Computed values

compound, symmetry, system, experiment, functional, result
cubic strontium tin oxide, No. 221, at a pressure of 2.5 GPa, "SrSnO3 (orthorhombic, Pnma) at ambient pressure: density = 6.56 g/cm³ (powder, X-ray density)", GGA-PBEsol, lattice parameter a 4.035 Å; density 6.429 g/cc; mean nearest-neighbour (NN) spacing 2.185 Å; smallest first-neighbour distance of strontium 2.853 Å; maximum first-shell bond length around strontium 2.853 Å; relative change in volume ΔV/V0 -1.506 %
Co1 Cu1 Si2, No. 26, -, -, GGA-PBEsol, lattice parameter a 3.326 Å; b-axis lattice constant 5.646 Å; c 5.179 Å; density 6.100 g/cc; mean nearest-neighbour (NN) spacing 2.276 Å; smallest first-neighbour distance of silicon 2.240 Å
Ga3 Pt2, No. 164, -, "a = 4.23, c = 5.18 Å (Ni2Al3 type, X-ray diffraction)", GGA-PBE, lattice parameter a 4.308 Å; c 5.293 Å; density 11.70 g/cc; mean nearest-neighbour (NN) spacing 2.557 Å
ordered Sn0.5Ge0.25Si0.25O2, No. 5, under uniaxial strain of -1.5% in the [100] direction, -, GGA-PBEsol, lattice parameter a 6.909 Å; b-axis lattice constant 7.026 Å; c 7.693 Å; density 4.145 g/cc; mean nearest-neighbour (NN) spacing 1.742 Å; smallest first-neighbour distance of oxygen 1.639 Å
Co3NiFe4, Im-3m, -, -, GGA-PBE, lattice parameter a 5.691 Å; density 8.268 g/cc; mean nearest-neighbour (NN) spacing 2.464 Å; smallest first-neighbour distance of cobalt 2.464 Å; maximum first-shell bond length around cobalt 2.464 Å
MnFeGaAs, P21, +1.5% biaxial strain in the (010) plane, -, GGA-PBEsol, lattice parameter a 4.714 Å; b-axis lattice constant 4.579 Å; c 4.759 Å; density 8.265 g/cc; mean nearest-neighbour (NN) spacing 2.360 Å; smallest first-neighbour distance of arsenic 2.331 Å
O6 Ru1 Sr2 Ti1, No. 123, -, -, GGA-PBE, lattice parameter a 3.931 Å; c 7.948 Å; density 5.680 g/cc; mean nearest-neighbour (NN) spacing 2.123 Å; smallest first-neighbour distance of strontium 2.768 Å; maximum first-shell bond length around strontium 2.823 Å
Co1 Pd1, No. 12, (100) in-plane biaxial strain of -1%, -, GGA-PBE, lattice parameter a 9.021 Å; b-axis lattice constant 2.655 Å; c 4.526 Å; density 10.42 g/cc; mean nearest-neighbour (NN) spacing 2.526 Å; smallest first-neighbour distance of cobalt 2.454 Å
Al3 C3 La1, No. 194, -, -, GGA-PBEsol, lattice parameter a 3.473 Å; c 17.83 Å; density 4.563 g/cc; mean nearest-neighbour (NN) spacing 2.132 Å; smallest first-neighbour distance of carbon 2.001 Å; maximum first-shell bond length around carbon 2.115 Å
HfSiO4 (hafnium(IV) silicate), No. 216, under uniaxial strain of -3.6% in the [111] direction, "unstrained HfSiO4 (hafnon, zircon type, I41/amd): density = 7 g/cm³", GGA-PBEsol, lattice parameter a 8.177 Å; density 3.293 g/cc; mean nearest-neighbour (NN) spacing 1.668 Å; smallest first-neighbour distance of oxygen 1.620 Å; maximum first-shell bond length around oxygen 1.625 Å; average lateral strain 1.327 %
CsCl-type iron monoaluminide, -, -, "a = 2.895 Å (cubic, cP2), density = 5.5 g/cm³ (B2)", GGA-PBE, lattice parameter a 2.874 Å; density 5.795 g/cc; mean nearest-neighbour (NN) spacing 2.489 Å; smallest first-neighbour distance of aluminum 2.489 Å; maximum first-shell bond length around aluminum 2.489 Å
ordered InAl0.5Ga0.5O3, No. 8, (001) in-plane biaxial strain of +1.5%, -, GGA-PBEsol, lattice parameter a 13.12 Å; b-axis lattice constant 3.250 Å; c 5.920 Å; density 5.674 g/cc; mean nearest-neighbour (NN) spacing 1.879 Å; smallest first-neighbour distance of oxygen 1.767 Å
ordered HfSn0.5Si0.5O4, No. 119, -, -, GGA-PBE, lattice parameter a 6.771 Å; c 6.422 Å; density 7.125 g/cc; mean nearest-neighbour (NN) spacing 1.853 Å; smallest first-neighbour distance of silicon 1.658 Å; maximum first-shell bond length around silicon 1.658 Å
Co3 Fe1 O8 Zn4, No. 8, -, -, PBE+U, lattice parameter a 11.46 Å; b-axis lattice constant 6.564 Å; c 5.291 Å; angle between the a and c axes of the conventional cell 90.30 °
Sn7ZnO8, Pmm2, -1.5% biaxial strain in the (001) plane, -, r²SCAN+D3(BJ), lattice parameter a 3.758 Å; b-axis lattice constant 7.447 Å; c 9.608 Å; density 6.327 g/cc; mean nearest-neighbour (NN) spacing 2.144 Å; smallest first-neighbour distance of oxygen 1.989 Å
Ge3 Si2 Sn1, No. 156, under uniaxial strain of -1% in the [1-100] direction, -, GGA-PBEsol, lattice parameter a 4.032 Å; c 9.962 Å; density 4.623 g/cc; mean nearest-neighbour (NN) spacing 2.431 Å; smallest first-neighbour distance of germanium 2.399 Å; maximum first-shell bond length around germanium 2.637 Å
2H delafossite copper indium oxide, -, -, -, GGA-PBE, lattice parameter a 3.360 Å; c 11.64 Å; density 6.138 g/cc; mean nearest-neighbour (NN) spacing 1.938 Å; smallest first-neighbour distance of indium 2.213 Å; maximum first-shell bond length around indium 2.213 Å
ordered AlW0.5Mo0.5, No. 12, (001) in-plane biaxial strain of +1%, -, r²SCAN, lattice parameter a 5.488 Å; b-axis lattice constant 8.622 Å; c 2.712 Å; density 9.020 g/cc; mean nearest-neighbour (NN) spacing 2.701 Å; smallest first-neighbour distance of tungsten 2.701 Å
Ba3Ti2SnO9, Cmmm, +1.2% uniaxial strain along [100], -, r²SCAN, lattice parameter a 5.777 Å; b-axis lattice constant 17.09 Å; c 4.035 Å; density 6.423 g/cc; mean nearest-neighbour (NN) spacing 2.157 Å; smallest first-neighbour distance of barium 2.769 Å
Al3 Co1 Hf2, No. 194, -, -, GGA-PBE, lattice parameter a 5.229 Å; c 8.237 Å
C1 Ge2 Si1, No. 8, -, -, r²SCAN, lattice parameter a 11.65 Å; b-axis lattice constant 3.568 Å; c 6.268 Å; density 4.791 g/cc; mean nearest-neighbour (NN) spacing 2.073 Å; angle between the a and c axes of the conventional cell 99.45 °
Ag1 Cu4 Ni1 Sn2, No. 6, -, -, r²SCAN, lattice parameter a 4.831 Å; b-axis lattice constant 4.354 Å; c 5.540 Å; density 9.381 g/cc; mean nearest-neighbour (NN) spacing 2.628 Å; angle between the a and c axes of the conventional cell 90.79 °
FeSe (iron monoselenide), No. 194, at a pressure of 3 GPa, "FeSe (NiAs type, P63/mmc) at ambient pressure: a = 3.61, c = 5.87 Å; FeSe (P4/nmm) at ambient pressure: density = 6.7 g/cm³ (300 K)", GGA-PBEsol, lattice parameter a 3.671 Å; c 4.857 Å; density 7.898 g/cc; mean nearest-neighbour (NN) spacing 2.436 Å; avg. NN distance at the Fe site (8 neighbors) 2.439 Å
O4 V1 W1, No. 65, FM state, -, GGA-PBE, lattice parameter a 6.634 Å; b-axis lattice constant 6.846 Å; c 2.856 Å; density 7.651 g/cc; mean nearest-neighbour (NN) spacing 1.964 Å
rock-salt YSb, Fm-3m, at 3 GPa, "YSb (Fm-3m) at ambient pressure: a = 6.165 Å (single crystal, 293 K, single-crystal X-ray diffraction), density = 5.97 g/cm³ (298 K)", GGA-PBEsol, lattice parameter a 6.032 Å; density 6.375 g/cc; mean nearest-neighbour (NN) spacing 3.016 Å; smallest first-neighbour distance of yttrium 3.016 Å; maximum first-shell bond length around yttrium 3.016 Å; relative change in volume ΔV/V0 -4.157 %
ScTaO4, Cmmm, +0.8% biaxial strain in the (001) plane, -, GGA-PBEsol, lattice parameter a 6.713 Å; b-axis lattice constant 6.907 Å; c 3.098 Å; density 6.703 g/cc; mean nearest-neighbour (NN) spacing 2.003 Å; smallest first-neighbour distance of scandium 2.079 Å
Al1 Ti1 Zr2, No. 166, -, -, GGA-PBE, lattice parameter a 4.839 Å; c 11.79 Å; density 5.362 g/cc; mean nearest-neighbour (NN) spacing 2.943 Å
ordered SrZr0.5Ti0.5O3, No. 123, at a pressure of 12 GPa, -, GGA-PBEsol, lattice parameter a 5.552 Å; c 3.959 Å; density 5.584 g/cc; mean nearest-neighbour (NN) spacing 2.099 Å; avg. NN distance at the Zr site (6 neighbors) 2.011 Å
ordered Ge0.625Si0.375, No. 156, (0001) in-plane biaxial strain of +0.5%, -, GGA-PBE, lattice parameter a 3.998 Å; c 13.03 Å; density 4.119 g/cc; mean nearest-neighbour (NN) spacing 2.429 Å; smallest first-neighbour distance of silicon 2.416 Å; maximum first-shell bond length around silicon 2.442 Å
ordered Sn0.5Ge0.25Si0.25, No. 160, under uniaxial strain of -1.2% in the [11-20] direction, -, GGA-PBE, lattice parameter a 4.312 Å; c 21.67 Å; density 4.868 g/cc; mean nearest-neighbour (NN) spacing 2.609 Å; smallest first-neighbour distance of germanium 2.569 Å; maximum first-shell bond length around germanium 2.685 Å
VO2 (vanadium(IV) oxide), No. 62, -, "VO2 (monoclinic, P21/c): density = 4.65 g/cm³ (X-ray density)", GGA-PBEsol, lattice parameter a 5.867 Å; b-axis lattice constant 3.794 Å; c 8.400 Å; density 2.946 g/cc; mean nearest-neighbour (NN) spacing 1.790 Å; smallest first-neighbour distance of vanadium 1.754 Å
4H-carborundum, -, (11-20) in-plane biaxial strain of -0.8%, "unstrained SiC (4H, P63mc): a = 3.08 Å (may contain about 1 at% Al, X-ray diffraction); unstrained SiC (mixed 4H and 6H, P63mc): density = 3.21 g/cm³ (ceramic, sintered with 1.5 wt% C added, about 0.6 wt% O in powder)", GGA-PBEsol, lattice parameter a 3.067 Å; c 10.01 Å; density 3.246 g/cc; mean nearest-neighbour (NN) spacing 1.877 Å; smallest first-neighbour distance of silicon 1.876 Å; maximum first-shell bond length around silicon 1.886 Å